DFT results

crystal	space group	case	theory	remark	result	experiment
Ta3TiMo2	P4/mmm	-	DFT (PBEsol)	-	elastic constant C33 297.0 GPa; elastic constant C44 56.26 GPa; Drude plasma energy (mean over directions) 6.076 eV; Drude plasma energy (in the basal plane) 6.791 eV; Drude plasma energy (along c) 4.303 eV; resistivity times mean free path, ρλ (mean over directions) 6.643 10⁻¹⁶ Ω m²	-
AgMgInS3	Cm	-	r2SCAN meta-GGA	doubtful	hole mass (harmonic mean over directions) 1.138 m_e	-
Ti3MoRu4	P4/mmm	-	DFT (PBEsol)	-	energy of formation -0.50 eV per atom	-
ordered In0.4Ga0.6As0.8Sb0.2	R3m	under biaxial strain of +1% in the (0001) plane	HSE06 hybrid DFT	-	volume 26.8 Å³ per atom	-
Mg2Sc3Ag	P4/mmm	-	PET-OMat-S (machine-learned potential)	-	volume 22.1 Å³ per atom	-
Zr4AsC2S	P-6m2	-	revTPSS	-	volume 15.8 Å³ per atom	-
MoFe3Si2	P4/mmm	uniaxial strain ∥ [001]: -0.8%	DFT (PBEsol)	-	density of states within about 0.2 eV of the Fermi level 0.537 states/eV per atom; energy relative to the unstrained cell 0.654 meV/atom; uniaxial stress, positive in tension -2.595 GPa	-
Hf2Ti3Ir	R-3m	-	HISS	-	density of states within about 0.2 eV of the Fermi level 0.844 states/eV per atom	-
Au2GeSTe2	P3m1	-	DFT-LDA	-	volume 21.1 Å³ per atom	-
ordered Zn0.5Hg0.5PbO3	R3	-	r2SCAN meta-GGA	-	volume 13.3 Å³ per atom	-
CaPbC4N4S4	C2	-	SCAN	doubtful: it includes the strain energy of another functional's geometry	energy of formation -0.28 eV per atom	-
Al4CS4	Cmc2_1	-	DFT (PBEsol)	-	transverse speed of sound in a polycrystal 3.948 km/s; elastic Debye temperature 485.1 K	-
YScIn2N4	C2/m	under biaxial strain of +2.4% in the (001) plane	HSE06 hybrid DFT	-	calculated band gap 2.60 eV	-
PdNi2Sn4	R-3m	-	r2SCAN meta-GGA	-	lowest optical phonon at the zone centre (negative if imaginary) 81.58 cm⁻¹	-
GaClBr2	P1	-	PET-MAD-S 1.6+D3(BJ) (machine-learned potential)	-	volume 26.1 Å³ per atom	-
IrAg7	Fm-3m	-	r2SCAN meta-GGA	without LO-TO splitting	top optical phonon 184 cm⁻¹	-
ordered CdS0.2Se0.2Te0.6	R3m	uniaxial strain ∥ [0001]: +0.8%	HSE06 hybrid DFT	-	lowest optical phonon at the zone centre (negative if imaginary) 22.69 cm⁻¹	-
Ba2CaZn3O3S3	R3	-	MACE-MPA-0 (machine-learned potential)	-	bulk modulus 56 GPa	-
Ca2MgTe2S	Immm	-	optB88-vdW	-	hole mass (harmonic mean over directions) 0.659 m_e	-
ordered Mg0.5Zn0.5O	R3m	under biaxial strain of +2% in the (0001) plane	rigid-ion Morse (force field)	-	energy relative to the unstrained cell 6.745 meV/atom; mean in-plane stress, positive in tension 4.467 GPa	-
LiLa2CuO2Te2	P-4m2	-	DFT (PBEsol)	-	elastic constant C13 45.48 GPa; elastic constant C33 79.98 GPa; elastic constant C44 37.30 GPa; Poisson's ratio (Hill average) 0.262; longitudinal speed of sound in a polycrystal 4.238 km/s; transverse speed of sound in a polycrystal 2.405 km/s	-
MgCN2	R-3m	uniaxial strain ∥ [0001]: +3%	r2SCAN meta-GGA	-	lattice constant a 3.231 Å; lattice constant c 14.55 Å; density 2.437 g/cm³; mean distance to the nearest neighbour 1.477 Å; shortest distance from N to its first shell of neighbours 1.230 Å; longest distance from N to its first shell of neighbours 1.230 Å	unstrained MgCN2 (R-3m): a = 3.273, c = 14.128 Å (powder X-ray diffraction)
RbLi2SbBr6	R-3	-	optB88-vdW	-	energy of formation -1.69 eV per atom	-
ordered In0.25Ga0.75P0.25Sb0.5As0.25	Pmm2	uniaxial strain ∥ [001]: -3%	DFT-LDA	-	lowest optical phonon at the zone centre (negative if imaginary) 53.69 cm⁻¹	-